DFT results

r²SCAN+rVV10 gives ReP<sub>3</sub> in Pnma, orthorhombic a volume of 15.4 Å³/atom.
r²SCAN gives ThSnPo in I4/mmm, tetragonal a formation energy from the elements of -0.94 eV/atom.
HSE06 predicts that Mg<sub>4</sub>CdS<sub>5</sub> in R3m, rhombohedral has a calculated minimum vertical gap between the valence and conduction bands of 3.34 eV and a calculated E<sub>g</sub>^SOC of 3.32 eV.
r²SCAN gives a neutral V<sub>O</sub> center in ZnBeO<sub>2</sub> in Pna2<sub>1</sub>, orthorhombic a M<sub>tot</sub>(with vacancy) − M<sub>tot</sub>(pristine) of 0.00 Bohr magnetons.
r²SCAN predicts that Ti<sub>2</sub>NbO<sub>6</sub> in Cmmm, orthorhombic has a formation energy from the elements of -3.14 eV/atom.
r²SCAN+rVV10 gives Bi3W2SbO12 in P1 a magnetic moment of 0.00 μB/atom.
r²SCAN+rVV10 predicts that In3AsSe3 in Cm has a formation energy from the elements of -0.56 eV/atom.
HSE06 gives In<sub>7</sub>AlSe<sub>20</sub> in Cm, monoclinic a calculated E<sub>g</sub>^SOC of 1.69 eV.
r²SCAN gives the (110) surface of B2 RhGa a r2SCAN-calculated energy of nondissociative adsorption of CO<sub>2</sub> of -0.09 eV.
an optimally tuned hybrid (PBE-based) gives half-Heusler TaRuSb an optimally tuned short-range exact-exchange fraction of 5.5 % and a position variance ⟨r²⟩ − ⟨r⟩² of the tuning Wannier function of 2.90 Å².
r²SCAN predicts that interstitial Li in HgZn3O4 in Pmn21 has an effective volume of one added lithium atom of 6.0 Å³ and a ΔM<sub>tot</sub> of the cell on adding one Li atom of 0.00 Bohr magnetons.
r²SCAN predicts that Ta<sub>4</sub>Mo<sub>3</sub>Ir in Im-3m, cubic has a ρ of 15.20 g/cm^3, a signed distance to the hull of all other phases (positive above) of -5 meV atom⁻¹, an energy of cohesion of 7.36 eV/atom and a density of states at the Fermi level of 0.71 per eV per atom.
PBEsol gives Th<sub>31</sub>Zr in Pm-3m, cubic a calculated band gap of 0.00 eV.
r²SCAN predicts that the (100) surface of AgZn3InS5 in P21 has a surface energy σ of 0.40 J m⁻².
r²SCAN gives YRuSi2 in P21/m a modulus of rigidity of 65 GPa and a Young's modulus of 169 GPa.
r²SCAN gives Ca<sub>7</sub>Ir<sub>16</sub>VO<sub>48</sub> in P1, triclinic a magnetic moment of 0.04 μB/atom.
r²SCAN gives the (01-1) surface of Ag<sub>8</sub>Cd<sub>15</sub>Ga<sub>8</sub>GeS<sub>32</sub> in P1, triclinic a surface energy σ of 0.31 J m⁻².
r²SCAN gives MgCd<sub>4</sub>O<sub>5</sub> in I4/m, tetragonal a modulus of rigidity of 60 GPa and a Young's modulus of 159 GPa.
HSE06 predicts that Ba<sub>3</sub>SnO in Imma, orthorhombic has a volume of 32.7 Å³/atom. Experimentally, Ba3SnO (Pm-3m) has a volume of 32.34 Å³/atom (diffraction).
r²SCAN+rVV10 gives MgNi<sub>7</sub>C<sub>32</sub>O<sub>32</sub> in R3, rhombohedral (remark: the magnetic order is undecided) a magnetic moment of 0.03 μB/atom.
rev-vdW-DF2 gives Sn(SCN)F in Pnma a volume of 19.7 Å³/atom.
r²SCAN, against HSE06's band edges gives a Zr<sub>Ta</sub> center in LiNbO3-type lithium tantalate a donor transition level below the conduction band minimum of 4.45 eV, an acceptor CTL w.r.t. VBM of 1.04 eV and a deepest defect energy level (above the VBM or below the CBM, whichever is closer) of 1.04 eV.
r²SCAN predicts that the (01-12) surface of Y<sub>2</sub>Zn<sub>16</sub>In in R3m, rhombohedral has a surface energy σ of 1.19 J m⁻².
r²SCAN predicts that Ca<sub>3</sub>GaAs<sub>3</sub> in Pnma, orthorhombic has a volume of 24.6 Å³/atom.
r²SCAN predicts that Cr3Si-type Mo<sub>3</sub>Sn has a lowest formation energy of an A<sub>B</sub> + B<sub>A</sub> antisite defect pair of 2.58 eV.
r²SCAN predicts that the (100) surface of elpasolite Rb2NaYF6 in Fm-3m has a surface energy σ of 0.40 J m⁻².
r²SCAN gives ErV<sub>3</sub>O<sub>9</sub> in C2/c, monoclinic (remark: 4f moments left out) a magnetic moment of 0.00 μB/atom.
BEEF-vdW, on RPBE's structures predicts that the (001) surface of D8m pentamolybdenum trisilicide (slab: large) has an adsorption energy ΔE_H calculated with the BEEF-vdW functional of -0.67 eV, an adsorption energy ΔE_Cl calculated with the BEEF-vdW functional of -2.02 eV and a BEEF-vdW adsorption energy of H relative to that of Cl of 1.35 eV.
r²SCAN gives the (001) surface of La<sub>9</sub>In<sub>4</sub> in I4/m, tetragonal a surface energy σ of 0.82 J m⁻².
r²SCAN gives the (131) surface of ErNiSi3 in Cmmm (remark: on (131), next to Ni) a dissociation barrier of adsorbed CH<sub>4</sub> (r2SCAN) of 1.12 eV, a r2SCAN CH<sub>4</sub>(g) dissociative chemisorption barrier of 0.901 eV and an E<sub>TS</sub> for CH<sub>4</sub> dissociation in r2SCAN of 0.90 eV.
r²SCAN predicts that the (20-1) surface of Bi<sub>3</sub>InS<sub>6</sub> in P2<sub>1</sub>/m, monoclinic (remark: perhaps lowered by a distortion) has a surface energy σ of 0.15 J m⁻².
r²SCAN gives Re<sub>2</sub>Al in I4/mmm, tetragonal a volume of 14.2 Å³/atom.